PtCdF6 (space group R-3) was studied in PBEsol, where its V/N equals 14 Å³/atom. In the lab, PtCdF6 (R-3) shows a volume of 13.82 Å³/atom (diffraction).
TlInBi2S4 (space group R-3m) (1 + 1 superlattice) was studied in HSE06, where its E_f equals -0.4 eV per atom.
Within HSE06, Ga₂Te₅ (digallium pentatelluride) (space group I4/m) (+0.75% uniaxial strain along [100]) is found to have a computed minimum vertical band gap of 1.714 eV, a strain-induced change in total energy of 0.196 meV/atom and a uniaxial stress (tension positive) of 0.254 GPa. In experiments on Ga2Te5 (I4/m), the smallest direct gap is 1.36 eV (film, optical absorption corrected for scattering).
Within MS0, Co₂NiRu₅ (space group I4/mmm) (remark: doubtful: it includes the strain energy of another functional's geometry) is found to have an E_f of 0.2 eV per atom.
ordered PdIn₀.₅Al₀.₅ (space group P4/mmm) was studied in N12, where its product of resistivity and electron mean free path along the c direction equals 11.46 10⁻¹⁶ Ω m².
MgSiF₆ (magnesium silicofluoride) (space group Fm-3m) was studied in PBEsol (remark: doubtful), where its harmonic mean of the directional hole effective masses equals 2.743 m₀.
CoV₂S₆ (space group C2/m) was studied in r2SCAN+D3(BJ), where its V/N equals 17 Å³/atom.
TiMoN (space group P4/nmm) was studied in r2SCAN+SOC, where its V/N equals 12 Å³/atom.
Within BEEF-vdW, HfMo2C3 (space group P-3m1) is found to have an electronic DOS in a window of about ±0.2 eV centered on the Fermi energy of 0.539 states/eV per atom.
Within PBEsol, Ta₂Zr₂Ru (space group I4/mmm) is found to have a ρλ perpendicular to the c-axis of 7.486 10⁻¹⁶ Ω m², a product of resistivity and electron mean free path along the c direction of 20.64 10⁻¹⁶ Ω m², an isotropic Poisson ratio (VRH) of 0.349, a longitudinal wave speed c_L in a polycrystal of 3.984 km s⁻¹, a transverse acoustic velocity v_T in polycrystalline form of 1.917 km s⁻¹ and a Debye temperature (elastic) of 242.7 K.
CaO₂ (calcium dioxide) (space group Immm) (-2.25% biaxial strain in the (100) plane) was studied in SCAN, where its computed minimum vertical band gap equals 3.000 eV.
NbAuAl (space group P-6m2) was studied in rev-vdW-DF2 (remark: without LO-TO splitting), where its highest Γ-point phonon frequency equals 338 cm⁻¹.